DFT results

r2SCAN+U predicts that barium iron oxide (BaFeO4) (space group I4_1/amd, #141) has a maximum on-site magnetic moment of 1.39 μ_B, a net magnetization of 0.00 T and an energy by which FM order is favored over the best competing order of -7 meV per magnetic atom.
DFT-r2SCAN gives Ti3NiCu2 intermetallic (space group P4/mmm, #123) a maximum on-site magnetic moment of 0.73 μ_B, a net magnetization of 0.47 T, an absolute DOS spin polarization at EF of 14 % and an energy by which FM order is favored over the best competing order of 12 meV per magnetic atom.
DFT-PBE gives BaRh2 intermetallic (space group P6/mmm, #191) a maximum on-site magnetic moment of 0.56 μ_B, a net magnetization of 0.18 T, an absolute DOS spin polarization at EF of 5 % and an energy by which FM order is favored over the best competing order of 1 meV per magnetic atom.
r2SCAN+U gives 12R-BaFeO3 a maximum on-site magnetic moment of 3.67 μ_B, a net magnetization of 0.45 T, an absolute DOS spin polarization at EF of 100 % and an energy by which FM order is favored over the best competing order of -18 meV per magnetic atom. In experiments on BaFeO3 (cubic perovskite, Pm-3m), the saturation moment per atom is 0.7 μB (powder, in a saturating field, magnetisation).
r2SCAN+U gives sodium nickel manganese oxide (NaNi2MnO6) (space group R3, #146) a maximum on-site magnetic moment of 2.62 μ_B, a net magnetization of 0.48 T, an absolute DOS spin polarization at EF of 100 % and an energy by which FM order is favored over the best competing order of 32 meV per magnetic atom.
DFT-r2SCAN predicts that lanthanum cobalt germanide (LaCoGe) (space group Pnma, #62) has a maximum on-site magnetic moment of 1.46 μ_B, a net magnetization of 0.00 T, an absolute DOS spin polarization at EF of 0.0 % and an energy by which FM order is favored over the best competing order of -89 meV per magnetic atom.
DFT-r2SCAN predicts that VPd6Pt3 intermetallic (space group Pm, #6) has a maximum on-site magnetic moment of 1.10 μ_B, a net magnetization of 0.01 T, an absolute DOS spin polarization at EF of 26 % and an energy by which FM order is favored over the best competing order of 7.9 meV per magnetic atom.
DFT-r2SCAN gives iron antimonide (FeSb2) (space group Pnnm, #58) a maximum on-site magnetic moment of 2.03 μ_B, a net magnetization of 0.00 T and an absolute DOS spin polarization at EF of 0.0 %.